Simulation summary

Compound & Space group & Theory & Atomic volume [Å^3/atom] & experimental value \\
\hline
La$_2$MgSnC & P4/mmm & r2SCAN meta-GGA & 25.1 & - \\
Zr3RhPt2Zn3 & P-62m & r2SCAN meta-GGA & 17.1 & - \\
Ba2Au3Al4Si & P-4m2 & r2SCAN meta-GGA & 22.4 & - \\
CaY$_3$ & P$\bar{6}$m2 & r2SCAN meta-GGA & 35.3 & - \\
Sc$_{2}$NaF$_{7}$ & Cmmm & r2SCAN meta-GGA & 13.6 & - \\
BiMnFeAmO6 & P21 & r2SCAN+U & 11.8 & - \\
Sr3RhO6 & R-3 & r2SCAN meta-GGA & 15.8 & - \\
Cm4VO4Se4 & C2/m & r2SCAN meta-GGA & 20.1 & - \\
YBiO$_2$S & P2$_1$/m & r2SCAN meta-GGA & 18.4 & - \\
L12 NbIr$_3$ & - & r2SCAN meta-GGA & 14.8 & volume 14.75 Å³/atom (diffraction) \\
Ba$_3$AsN & Pnma & r2SCAN+rVV10 & 30.9 & - \\
Zr$_5$W & Cm & r2SCAN meta-GGA & 21.9 & - \\
Mg$_8$PdAu$_2$ & Immm & r2SCAN meta-GGA & 19.1 & - \\
CoPtAl$_2$ & Fm$\bar{3}$m & r2SCAN meta-GGA & 13.2 & - \\
ZrTi$_2$As & Cmcm & r2SCAN meta-GGA & 17.8 & - \\
C10H8CaCuO11 & C2/c & r2SCAN+rVV10 & 10.5 & - \\
Ag4Au3In & Immm & r2SCAN meta-GGA & 17.9 & - \\
CaRh$_2$Al$_{10}$ & Cmcm & r2SCAN meta-GGA & 16.2 & - \\
VCoNi & Cmcm & r2SCAN meta-GGA & 11.3 & - \\
Ag$_4$AuF & P4/mmm & r2SCAN meta-GGA & 15.9 & - \\
Tl2CeBiSe4 & P2/m & r2SCAN+rVV10 & 30.3 & - \\
Y$_2$CoIrB$_2$N$_2$ & P$\bar{4}$m2 & r2SCAN meta-GGA & 12.0 & - \\
Cs$_2$MoO$_2$F$_4$ & Cmc2$_1$ & r2SCAN meta-GGA & 19.0 & - \\
Rb$_2$NaEuF$_6$ & I4/m & r2SCAN meta-GGA & 17.7 & - \\
ScMgIr$_2$ & P4/mmm & r2SCAN meta-GGA & 15.6 & - \\
TlSc$_2$I$_6$ & C2/m & r2SCAN+rVV10 & 40.1 & - \\
Ba$_3$Mg$_2$Au$_4$In$_2$ & P$\bar{3}$m1 & r2SCAN meta-GGA & 30.1 & - \\
RbSnSeS2 & P-1 & r2SCAN+rVV10 & 29.1 & - \\
SrZn3 & Pnma & r2SCAN meta-GGA & 21.9 & - \\
CeSc(BO3)2 & R-3 & r2SCAN+U & 11.7 & - \\
BaLa$_2$Ti$_3$O$_{10}$ & P2$_1$/m & r2SCAN meta-GGA & 13.3 & - \\
TmTl$_{2}$CsCl$_{6}$ & R3 & r2SCAN+rVV10 & 33.6 & - \\